MgNiO2(11-20) surface [#166], 8.9 Å thick | GGA-PBEsol | surface energy: 2.0 J/m²
CoPtNiAl3 [#12], Pd-on-Pt substitution, 1 in every 4 substituted | PET-OMat-S (machine-learned potential) | substitution energy: 0.3 eV
GaAlSb2 [#6], neutral Ga vacancy defect (site 2 of 3), 24-atom supercell, elemental reference states | GGA-PBEsol (remark: doubtful) | formation energy: 2.1 eV
HfIr3 [Pm-3m], neutral Ir vacancy, 32-atom cell | r²SCAN | density of states within about 0.4 eV of the Fermi level: 0.745 states/eV per atom
AgCuAl2(11-20) surface [#187], 8.5 Å thick | GGA-PBEsol | work function: 4.2 eV
ScInGa2O6 [R3] | DFT-LDA | calculated band gap: 2.8 eV
TiVSi4 [#38] | rVV10 | density of states within about 0.2 eV of the Fermi level: 0.501 states/eV per atom
Na6MnTe4 [P63mc], Sb substituting for Te (7-fold site), 12.5% Sb | GGA-PBEsol | net spin moment of the cell: 9 μB | largest spin moment on one atom: 3.974 μB
AlCu(11-20) surface [#166], 5.6 Å thick | DFT-LDA | density of states within about 0.2 eV of the Fermi level: 0.408 states/eV per atom
IrPtGe2 [#31] | DFT-LDA | formation energy: -0.5 eV per atom
TaWSSe3 [#156], Te-on-S substitution, 1 in every 4 substituted | DFT-LDA (remark: doubtful: it includes the strain energy of another functional's geometry) | substitution energy: 1.5 eV
In5GaP6(10-10) surface [#157], 18.7 Å thick | GGA-PBE | electron affinity: 4.2 eV
Sb2STe2 [#160] | SevenNet-0+D3(BJ) (machine-learned potential) | formation energy: -0.2 eV per atom
dicalcium stannide (Ca2Sn) [#194] | GGA-PBE | density: 3.624 g/cm³ | mean distance to the nearest neighbour: 3.281 Å | lattice constant a: 5.410 Å | lattice constant c: 7.189 Å | mean distance from Ca to its 11 nearest neighbours: 3.537 Å; vs measured: Ca2Sn (Pnma): density = 3.47 g/cm³ (single crystal, 273 K)
4H-SnS2 [P63mc], sheet, 1 layer | PBEsol+D3 | electron effective mass: 0.35 electron masses
Hf4P2SeS3Cl2, 2D form | GGA-PBE (remark: doubtful) | ionization energy: 5.3 eV
low cristobalite (silicon dioxide), (001) surface, 7.1 Å thick | HSE06@PBE | electron affinity: 4.1 eV; vs measured: SiO2 (amorphous): electron affinity = 0.9 eV (300 K, approximate)
Co2HfSi2 [I4/mmm] | GGA-PBE | density of states within about 0.2 eV of the Fermi level: 0.527 states/eV per atom
CoFe [Cmmm], neutral Fe vacancy, 32-atom cell | GGA-PBEsol | mean outward shift of the defect site's first shell of neighbours: -0.052 Å | largest shift of a host atom: 0.070 Å
CdInGaO4 [Imma], neutral In vacancy, 28-atom cell | PBE+D3(BJ) | net spin moment of the cell: 3 μB | largest spin moment on one atom: 0.451 μB
ZrSnSe4 [#164], neutral Se vacancy defect (site 2 of 4), 36-atom supercell, elemental reference states | PET-OMat-S+D3(BJ) (machine-learned potential) | formation energy: 3.0 eV
In4Al3GaN8 [#6] | GGA-PBE | electron effective mass: 0.13 electron masses
Ga3AlN4 [#215], Sn-on-Ga substitution, Sn doping level: 16.7% | GGA-PBEsol | lattice constant a: 4.548 Å | mean distance from the doped site to its 4 nearest neighbours: 2.083 Å | change in volume per atom: 5.607 %
cubic Laves phase yttrium dialuminide | r²SCAN | lattice constant a: 7.854 Å; vs measured: a = 7.863 Å (powder XRD)